When a two-dimensional (2D) nanosheet of lithium bromide (strained +1.6% along both in-plane axes) is calculated with GGA-PBEsol, the lowest ω_opt(Γ) (< 0 if imaginary) is 61.68 cm⁻¹.
In the lab, unstrained BN (phase not stated) shows an electronic permittivity of 4.5 (optical dielectric constant). We ran GGA-PBEsol on w-boron nitride (+1% uniaxial deformation along [0001]) and found that its lowest ω_opt(Γ) (< 0 if imaginary) is 467.4 cm⁻¹ and its ⟨ε∞⟩ is 4.650.
In experiments on GeO2 (P3221), the refractive index is 1.735 (quartz) and the size of the birefringence is 0.04 (hexagonal). In experiments on GeO2 (P42/mnm), the electronic permittivity is 4.4 (along c). When alpha-quartz germanium dioxide is calculated with GGA-PBEsol, the lowest ω_opt(Γ) (< 0 if imaginary) is 118.4 cm⁻¹, the ⟨ε∞⟩ is 3.176, the n_avg (long-wavelength limit, mean over directions) is 1.782 and the ne − no is 0.031.
When tetragonal hafnium oxide is calculated with SevenNet-l3i5 (machine-learned potential), the lowest ω_opt(Γ) (< 0 if imaginary) is 33.40 cm⁻¹.
We ran GGA-PBEsol on ordered GaAs₀.₇₅Sb₀.₂₅ (Pmm2, no. 25) and found that its lowest ω_opt(Γ) (< 0 if imaginary) is 55.92 cm⁻¹.
We ran PET-MAD-S 1.6 (machine-learned potential) on ordered Mg₀.₅Zn₀.₅Se₀.₂₅Te₀.₇₅ (Pmm2, no. 25) (+1.8% [001]/[010] shear strain) and found that its lowest ω_opt(Γ) (< 0 if imaginary) is 49.23 cm⁻¹.
When ordered In₀.₅Ga₀.₅P₀.₅Sb₀.₅ (Pmm2, no. 25) (biaxial ε∥ = -2.4%, (001) plane) is calculated with GGA-PBE, the lowest ω_opt(Γ) (< 0 if imaginary) is 49.06 cm⁻¹.
When SnSi5 (I-4m2) (on the lattice of GeSi5) is calculated with PET-MAD-S 1.6 (machine-learned potential), the lowest ω_opt(Γ) (< 0 if imaginary) is 83.02 cm⁻¹.
When the Ni-Cu compound NiCu₂ (Fm-3m, no. 225) is calculated with RPBE, the lowest ω_opt(Γ) (< 0 if imaginary) is 177.3 cm⁻¹.
When tantalum chromium silicide (TaCr₃Si₄) (R3, no. 146) is calculated with MACE-MPA-0 (machine-learned potential), the lowest ω_opt(Γ) (< 0 if imaginary) is 108.0 cm⁻¹.
When a sheet of Ge2SSe is calculated with GGA-PBE, the lowest ω_opt(Γ) (< 0 if imaginary) is 72.11 cm⁻¹.
We ran GGA-PBEsol on ordered Hf₀.₅Ti₀.₅N (P4/mmm, no. 123) (-1.6% uniaxial deformation along [110]) and found that its lowest ω_opt(Γ) (< 0 if imaginary) is 203.1 cm⁻¹.